Computed values

* AgInTe$_{2}$ (No. 225): r2SCAN cell volume per atom 26 Å^3/atom [experiment: AgInTe2 (I-42d): volume 33.02 Å³/atom (diffraction)]
* SrFeO$_{3}$ (No. 166): r2SCAN+U cell volume per atom 12 Å^3/atom
* SrZn$_{2}$As$_{2}$ (No. 164): r2SCANh cell volume per atom 22 Å^3/atom
* Cs$_{2}$Np$_{2}$F$_{13}$ (No. 147): r2SCAN cell volume per atom 19 Å^3/atom
* LaRhTe (No. 62): PBE cell volume per atom 25 Å^3/atom
* Cr(OH)$_{2}$ (No. 12): r2SCAN cell volume per atom 9 Å^3/atom
* CsCaThCl$_{7}$ (No. 63): r2SCAN+rVV10 cell volume per atom 29 Å^3/atom
* GaMoO$_{3}$ (No. 155): r2SCAN+U+rVV10 cell volume per atom 11 Å^3/atom
* NaTaF$_{6}$ (No. 225): r2SCAN cell volume per atom 18 Å^3/atom
* CaLaV$_{2}$O$_{6}$ (No. 155): r2SCAN cell volume per atom 11 Å^3/atom
* Rb$_{6}$La$_{2}$I$_{7}$Br$_{5}$ (No. 1): r2SCAN+rVV10 cell volume per atom 41 Å^3/atom
* NbTcO$_{4}$ (No. 12): r2SCAN cell volume per atom 11 Å^3/atom
* KFe$_{2}$Ni$_{2}$As$_{4}$ (No. 51): r2SCAN cell volume per atom 23 Å^3/atom
* PbHgF6 (R-3): PBE cell volume per atom 18 Å^3/atom
* BaMg$_{4}$SiP$_{2}$ (No. 123): r2SCAN cell volume per atom 23 Å^3/atom
* NaCuSe (F-43m): r2SCAN cell volume per atom 18 Å^3/atom [experiment: NaCuSe (P4/nmm): volume 19.11 Å³/atom (diffraction)]
* Li6VCl8 (Fm-3m): PBE cell volume per atom 18 Å^3/atom [experiment: volume 18.18 Å³/atom (diffraction)]
* LaAs$_{2}$ (No. 2): r2SCAN cell volume per atom 26 Å^3/atom [experiment: LaAs2 (Cc): volume 24.90 Å³/atom (295 K, diffraction)]
* LaPt2As2 (P4/nmm): r2SCAN cell volume per atom 20 Å^3/atom
* KNaSeO$_{3}$ (No. 173): PBE cell volume per atom 17 Å^3/atom
* K$_{2}$Cu$_{2}$TiSe$_{4}$ (No. 8): PBE cell volume per atom 27 Å^3/atom
* NaIn$_{4}$Br$_{5}$ (No. 71): r2SCAN+rVV10 cell volume per atom 30 Å^3/atom
* Cs$_{2}$Ag$_{3}$InTe$_{4}$ (No. 132): r2SCAN+rVV10 cell volume per atom 33 Å^3/atom
* CuTe2Cl (P21/c): r2SCAN+D4 cell volume per atom 28 Å^3/atom [experiment: volume 27.39 Å³/atom (diffraction)]
* HfTaSe (No. 129): r2SCAN+rVV10 cell volume per atom 20 Å^3/atom
* Cr3FeP4 (P21): r2SCAN cell volume per atom 13 Å^3/atom
* CrFeAs (No. 216): r2SCAN cell volume per atom 15 Å^3/atom
* Ba$_{2}$YSc$_{3}$O$_{8}$ (No. 123): PBE cell volume per atom 15 Å^3/atom
* K$_{2}$NiO$_{3}$ (No. 15): r2SCAN+U cell volume per atom 15 Å^3/atom
* Ba$_{2}$PbTeO$_{6}$ (No. 148): r2SCAN cell volume per atom 16 Å^3/atom
* Fe$_{2}$O(PO$_{4}$) (No. 15): PBE+U cell volume per atom 12 Å^3/atom [experiment: volume 11.10 Å³/atom (diffraction)]
* Hf9Re4Be (P63/mmc): r2SCAN cell volume per atom 19 Å^3/atom